First-principles data

BaFe2OS2 in Pmmn; r²SCAN (remark: without scattering by spins); κ_lat along the a axis at 300 K from the phonon Boltzmann equation in r2SCAN 5.52 W/m-K; κL along b at 300 K (r2SCAN, phonon BTE) 3.98 W/m-K; c-axis lattice thermal conductivity at 300 K from the Boltzmann transport equation with r2SCAN 3.48 W/m-K; average lattice thermal conductivity κL at 300 K without isotope scattering (Boltzmann transport equation, r2SCAN) 4.35 W/m-K; r2SCAN-BTE phonon thermal conductivity at 300 K, maximised over all directions 5.52 W/m-K
ZnAl2Te4 in I-4; r²SCAN; κ_lat along the a axis at 300 K from the phonon Boltzmann equation in r2SCAN 6.01 W/m-K; κL along b at 300 K (r2SCAN, phonon BTE) 6.01 W/m-K; c-axis lattice thermal conductivity at 300 K from the Boltzmann transport equation with r2SCAN 6.60 W/m-K; Λ50 at 300 K (phonon BTE, r2SCAN) 100.2 nm; average lattice thermal conductivity κL at 300 K without isotope scattering (Boltzmann transport equation, r2SCAN) 6.41 W/m-K; 4ph scattering rate Γ_4ph normalised by the total rate for heat-carrying modes at 300 K (BTE with r2SCAN force constants) 7.9 %
monoclinic InMg2AgSe4 in Cm; r²SCAN+rVV10; κ_lat along the a axis at 300 K from the phonon Boltzmann equation in r2SCAN 0.82 W/m-K; κL along b at 300 K (r2SCAN, phonon BTE) 1.50 W/m-K; c-axis lattice thermal conductivity at 300 K from the Boltzmann transport equation with r2SCAN 1.02 W/m-K; Λ50 at 300 K (phonon BTE, r2SCAN) 6.8 nm; average lattice thermal conductivity κL at 300 K without isotope scattering (Boltzmann transport equation, r2SCAN) 1.14 W/m-K; 4ph scattering rate Γ_4ph normalised by the total rate for heat-carrying modes at 300 K (BTE with r2SCAN force constants) 30.0 %
trigonal ZnCaTeS in P3m1; r²SCAN; κ_lat along the a axis at 300 K from the phonon Boltzmann equation in r2SCAN 3.17 W/m-K; κL along b at 300 K (r2SCAN, phonon BTE) 3.17 W/m-K; c-axis lattice thermal conductivity at 300 K from the Boltzmann transport equation with r2SCAN 0.90 W/m-K; Λ50 at 300 K (phonon BTE, r2SCAN) 11.8 nm; average lattice thermal conductivity κL at 300 K without isotope scattering (Boltzmann transport equation, r2SCAN) 2.43 W/m-K; 4ph scattering rate Γ_4ph normalised by the total rate for heat-carrying modes at 300 K (BTE with r2SCAN force constants) 21.3 %
MgHg2Te3 in Cc; r²SCAN+rVV10; κ_lat along the a axis at 300 K from the phonon Boltzmann equation in r2SCAN 0.43 W/m-K; κL along b at 300 K (r2SCAN, phonon BTE) 0.40 W/m-K; c-axis lattice thermal conductivity at 300 K from the Boltzmann transport equation with r2SCAN 0.50 W/m-K; Λ50 at 300 K (phonon BTE, r2SCAN) 21.2 nm; average lattice thermal conductivity κL at 300 K without isotope scattering (Boltzmann transport equation, r2SCAN) 0.44 W/m-K; 4ph scattering rate Γ_4ph normalised by the total rate for heat-carrying modes at 300 K (BTE with r2SCAN force constants) 36.0 %
orthorhombic SnSr2 in Pnma; r²SCAN; κ_lat along the a axis at 300 K from the phonon Boltzmann equation in r2SCAN 1.02 W/m-K; κL along b at 300 K (r2SCAN, phonon BTE) 1.08 W/m-K; c-axis lattice thermal conductivity at 300 K from the Boltzmann transport equation with r2SCAN 1.06 W/m-K; Λ50 at 300 K (phonon BTE, r2SCAN) 11.5 nm; average lattice thermal conductivity κL at 300 K without isotope scattering (Boltzmann transport equation, r2SCAN) 1.06 W/m-K; 4ph scattering rate Γ_4ph normalised by the total rate for heat-carrying modes at 300 K (BTE with r2SCAN force constants) 9.0 %
zincblende cadmium(II) selenide; r²SCAN+rVV10; κ_lat along the a axis at 300 K from the phonon Boltzmann equation in r2SCAN 7.07 W/m-K; κL along b at 300 K (r2SCAN, phonon BTE) 7.07 W/m-K; c-axis lattice thermal conductivity at 300 K from the Boltzmann transport equation with r2SCAN 7.07 W/m-K; Λ50 at 300 K (phonon BTE, r2SCAN) 145.5 nm; average lattice thermal conductivity κL at 300 K without isotope scattering (Boltzmann transport equation, r2SCAN) 7.30 W/m-K; 4ph scattering rate Γ_4ph normalised by the total rate for heat-carrying modes at 300 K (BTE with r2SCAN force constants) 42.0 %; vs experiment: CdSe (hexagonal, point group 6mm, P63mc): thermal conductivity 6.2 W/(m K) (single crystal, in the basal plane, 293 K), thermal conductivity 6.9 W/(m K) (single crystal, along c, 293 K)
monoclinic CdMg2Te3 in Cc; r²SCAN; κ_lat along the a axis at 300 K from the phonon Boltzmann equation in r2SCAN 5.16 W/m-K; κL along b at 300 K (r2SCAN, phonon BTE) 4.73 W/m-K; c-axis lattice thermal conductivity at 300 K from the Boltzmann transport equation with r2SCAN 5.35 W/m-K; Λ50 at 300 K (phonon BTE, r2SCAN) 176.4 nm; average lattice thermal conductivity κL at 300 K without isotope scattering (Boltzmann transport equation, r2SCAN) 5.10 W/m-K; 4ph scattering rate Γ_4ph normalised by the total rate for heat-carrying modes at 300 K (BTE with r2SCAN force constants) 16.7 %
SiTe in Cmc21; r²SCAN+rVV10; κ_lat along the a axis at 300 K from the phonon Boltzmann equation in r2SCAN 13.23 W/m-K; κL along b at 300 K (r2SCAN, phonon BTE) 1.58 W/m-K; c-axis lattice thermal conductivity at 300 K from the Boltzmann transport equation with r2SCAN 13.89 W/m-K; Λ50 at 300 K (phonon BTE, r2SCAN) 27.7 nm; average lattice thermal conductivity κL at 300 K without isotope scattering (Boltzmann transport equation, r2SCAN) 10.08 W/m-K; 4ph scattering rate Γ_4ph normalised by the total rate for heat-carrying modes at 300 K (BTE with r2SCAN force constants) 9.7 %
CaMg(AsO4)F in C2/c; r²SCAN; κ_lat along the a axis at 300 K from the phonon Boltzmann equation in r2SCAN 2.62 W/m-K; κL along b at 300 K (r2SCAN, phonon BTE) 2.29 W/m-K; c-axis lattice thermal conductivity at 300 K from the Boltzmann transport equation with r2SCAN 2.23 W/m-K; Λ50 at 300 K (phonon BTE, r2SCAN) 3.6 nm; average lattice thermal conductivity κL at 300 K without isotope scattering (Boltzmann transport equation, r2SCAN) 2.45 W/m-K; 4ph scattering rate Γ_4ph normalised by the total rate for heat-carrying modes at 300 K (BTE with r2SCAN force constants) 16.0 %
orthorhombic ThLa2S5 in Pnma; r²SCAN; κ_lat along the a axis at 300 K from the phonon Boltzmann equation in r2SCAN 2.10 W/m-K; κL along b at 300 K (r2SCAN, phonon BTE) 2.74 W/m-K; c-axis lattice thermal conductivity at 300 K from the Boltzmann transport equation with r2SCAN 2.38 W/m-K; Λ50 at 300 K (phonon BTE, r2SCAN) 45.4 nm; average lattice thermal conductivity κL at 300 K without isotope scattering (Boltzmann transport equation, r2SCAN) 2.41 W/m-K; 4ph scattering rate Γ_4ph normalised by the total rate for heat-carrying modes at 300 K (BTE with r2SCAN force constants) 3.6 %
cubic copper tantalum telluride in P-43m; r²SCAN+rVV10; κ_lat along the a axis at 300 K from the phonon Boltzmann equation in r2SCAN 5.00 W/m-K; κL along b at 300 K (r2SCAN, phonon BTE) 5.00 W/m-K; c-axis lattice thermal conductivity at 300 K from the Boltzmann transport equation with r2SCAN 5.00 W/m-K; Λ50 at 300 K (phonon BTE, r2SCAN) 83.5 nm; average lattice thermal conductivity κL at 300 K without isotope scattering (Boltzmann transport equation, r2SCAN) 5.07 W/m-K; 4ph scattering rate Γ_4ph normalised by the total rate for heat-carrying modes at 300 K (BTE with r2SCAN force constants) 8.2 %
orthorhombic In2Te2S in Imm2; r²SCAN+rVV10; κ_lat along the a axis at 300 K from the phonon Boltzmann equation in r2SCAN 4.41 W/m-K; κL along b at 300 K (r2SCAN, phonon BTE) 2.65 W/m-K; c-axis lattice thermal conductivity at 300 K from the Boltzmann transport equation with r2SCAN 1.72 W/m-K; Λ50 at 300 K (phonon BTE, r2SCAN) 32.5 nm; average lattice thermal conductivity κL at 300 K without isotope scattering (Boltzmann transport equation, r2SCAN) 2.95 W/m-K; 4ph scattering rate Γ_4ph normalised by the total rate for heat-carrying modes at 300 K (BTE with r2SCAN force constants) 21.6 %
rhombohedral SnPbTe2 in R-3m; r²SCAN+rVV10; κ_lat along the a axis at 300 K from the phonon Boltzmann equation in r2SCAN 1.13 W/m-K; κL along b at 300 K (r2SCAN, phonon BTE) 1.13 W/m-K; c-axis lattice thermal conductivity at 300 K from the Boltzmann transport equation with r2SCAN 1.10 W/m-K; Λ50 at 300 K (phonon BTE, r2SCAN) 2.9 nm; average lattice thermal conductivity κL at 300 K without isotope scattering (Boltzmann transport equation, r2SCAN) 1.13 W/m-K; four-phonon contribution to the total scattering rate of heat-carrying phonons at 300 K (dispersion-corrected r2SCAN) 19.6 %; vs experiment: Pb0.5Sn0.5Te (alloy, Fm-3m): thermal conductivity 0.77 W/(m K) (295 K, less the electrons' part)
bridgmanite (magnesium metasilicate) in Pnma; r²SCAN; κ_lat along the a axis at 300 K from the phonon Boltzmann equation in r2SCAN 15.13 W/m-K; κL along b at 300 K (r2SCAN, phonon BTE) 16.07 W/m-K; c-axis lattice thermal conductivity at 300 K from the Boltzmann transport equation with r2SCAN 16.50 W/m-K; Λ50 at 300 K (phonon BTE, r2SCAN) 48.9 nm; average lattice thermal conductivity κL at 300 K without isotope scattering (Boltzmann transport equation, r2SCAN) 16.19 W/m-K; 4ph scattering rate Γ_4ph normalised by the total rate for heat-carrying modes at 300 K (BTE with r2SCAN force constants) 6.3 %; vs experiment: thermal conductivity 5.1 W/(m K) (polycrystal, 295 K), thermal conductivity 5.1 W/(m K) (perovskite, 300 K, dense body)
tetragonal AlAgSiTe4 in I-4; r²SCAN+rVV10; κ_lat along the a axis at 300 K from the phonon Boltzmann equation in r2SCAN 2.53 W/m-K; κL along b at 300 K (r2SCAN, phonon BTE) 2.53 W/m-K; c-axis lattice thermal conductivity at 300 K from the Boltzmann transport equation with r2SCAN 2.50 W/m-K; Λ50 at 300 K (phonon BTE, r2SCAN) 79.5 nm; average lattice thermal conductivity κL at 300 K without isotope scattering (Boltzmann transport equation, r2SCAN) 2.56 W/m-K; 4ph scattering rate Γ_4ph normalised by the total rate for heat-carrying modes at 300 K (BTE with r2SCAN force constants) 11.1 %
CdGa2GeAs4 in I-42m; r²SCAN+rVV10; κ_lat along the a axis at 300 K from the phonon Boltzmann equation in r2SCAN 12.63 W/m-K; κL along b at 300 K (r2SCAN, phonon BTE) 12.63 W/m-K; c-axis lattice thermal conductivity at 300 K from the Boltzmann transport equation with r2SCAN 11.73 W/m-K; Λ50 at 300 K (phonon BTE, r2SCAN) 183.7 nm; average lattice thermal conductivity κL at 300 K without isotope scattering (Boltzmann transport equation, r2SCAN) 12.54 W/m-K; 4ph scattering rate Γ_4ph normalised by the total rate for heat-carrying modes at 300 K (BTE with r2SCAN force constants) 10.6 %
NaCdSbS3 in C2/c; r²SCAN; κ_lat along the a axis at 300 K from the phonon Boltzmann equation in r2SCAN 1.15 W/m-K; κL along b at 300 K (r2SCAN, phonon BTE) 0.97 W/m-K; c-axis lattice thermal conductivity at 300 K from the Boltzmann transport equation with r2SCAN 0.78 W/m-K; Λ50 at 300 K (phonon BTE, r2SCAN) 19.6 nm; average lattice thermal conductivity κL at 300 K without isotope scattering (Boltzmann transport equation, r2SCAN) 0.97 W/m-K; 4ph scattering rate Γ_4ph normalised by the total rate for heat-carrying modes at 300 K (BTE with r2SCAN force constants) 15.9 %
AgCuAl2S4 in I-42m; r²SCAN; κ_lat along the a axis at 300 K from the phonon Boltzmann equation in r2SCAN 4.06 W/m-K; κL along b at 300 K (r2SCAN, phonon BTE) 4.06 W/m-K; c-axis lattice thermal conductivity at 300 K from the Boltzmann transport equation with r2SCAN 1.84 W/m-K; Λ50 at 300 K (phonon BTE, r2SCAN) 16.4 nm; average lattice thermal conductivity κL at 300 K without isotope scattering (Boltzmann transport equation, r2SCAN) 3.33 W/m-K; 4ph scattering rate Γ_4ph normalised by the total rate for heat-carrying modes at 300 K (BTE with r2SCAN force constants) 20.3 %
monoclinic ordered In0.5Ga1.5O3 in Cm; r²SCAN; κ_lat along the a axis at 300 K from the phonon Boltzmann equation in r2SCAN 3.45 W/m-K; κL along b at 300 K (r2SCAN, phonon BTE) 5.80 W/m-K; c-axis lattice thermal conductivity at 300 K from the Boltzmann transport equation with r2SCAN 2.26 W/m-K; Λ50 at 300 K (phonon BTE, r2SCAN) 12.1 nm; average lattice thermal conductivity κL at 300 K without isotope scattering (Boltzmann transport equation, r2SCAN) 3.96 W/m-K; 4ph scattering rate Γ_4ph normalised by the total rate for heat-carrying modes at 300 K (BTE with r2SCAN force constants) 12.0 %
tetragonal HgAg2GeTe4 in I-4; r²SCAN+rVV10; κ_lat along the a axis at 300 K from the phonon Boltzmann equation in r2SCAN 0.43 W/m-K; κL along b at 300 K (r2SCAN, phonon BTE) 0.43 W/m-K; c-axis lattice thermal conductivity at 300 K from the Boltzmann transport equation with r2SCAN 0.30 W/m-K; Λ50 at 300 K (phonon BTE, r2SCAN) 5.2 nm; average lattice thermal conductivity κL at 300 K without isotope scattering (Boltzmann transport equation, r2SCAN) 0.39 W/m-K; 4ph scattering rate Γ_4ph normalised by the total rate for heat-carrying modes at 300 K (BTE with r2SCAN force constants) 33.6 %
Ga4GeSb2Se in I-42m; r²SCAN+rVV10; κ_lat along the a axis at 300 K from the phonon Boltzmann equation in r2SCAN 10.28 W/m-K; κL along b at 300 K (r2SCAN, phonon BTE) 10.28 W/m-K; c-axis lattice thermal conductivity at 300 K from the Boltzmann transport equation with r2SCAN 9.36 W/m-K; Λ50 at 300 K (phonon BTE, r2SCAN) 99.8 nm; average lattice thermal conductivity κL at 300 K without isotope scattering (Boltzmann transport equation, r2SCAN) 10.15 W/m-K; 4ph scattering rate Γ_4ph normalised by the total rate for heat-carrying modes at 300 K (BTE with r2SCAN force constants) 11.0 %
monoclinic ordered Sr0.5Ca0.5O2 in C2; r²SCAN; κ_lat along the a axis at 300 K from the phonon Boltzmann equation in r2SCAN 5.84 W/m-K; κL along b at 300 K (r2SCAN, phonon BTE) 5.52 W/m-K; c-axis lattice thermal conductivity at 300 K from the Boltzmann transport equation with r2SCAN 4.95 W/m-K; Λ50 at 300 K (phonon BTE, r2SCAN) 20.4 nm; average lattice thermal conductivity κL at 300 K without isotope scattering (Boltzmann transport equation, r2SCAN) 5.52 W/m-K; 4ph scattering rate Γ_4ph normalised by the total rate for heat-carrying modes at 300 K (BTE with r2SCAN force constants) 12.3 %
CaSnO3 in Pnma; r²SCAN; κ_lat along the a axis at 300 K from the phonon Boltzmann equation in r2SCAN 6.59 W/m-K; κL along b at 300 K (r2SCAN, phonon BTE) 7.02 W/m-K; c-axis lattice thermal conductivity at 300 K from the Boltzmann transport equation with r2SCAN 6.90 W/m-K; Λ50 at 300 K (phonon BTE, r2SCAN) 33.4 nm; average lattice thermal conductivity κL at 300 K without isotope scattering (Boltzmann transport equation, r2SCAN) 6.90 W/m-K; 4ph scattering rate Γ_4ph normalised by the total rate for heat-carrying modes at 300 K (BTE with r2SCAN force constants) 13.1 %; vs experiment: thermal conductivity 0.03 W/(cm K) (ceramic, 337.4 K, sample density 5.08 g/cm3, water absorption 0.57%, longitudinal heat flow), thermal conductivity 0.0327 W/(cm K) (ceramic, 318.7 K, sample density 5.08 g/cm3, water absorption 0.57%, longitudinal heat flow)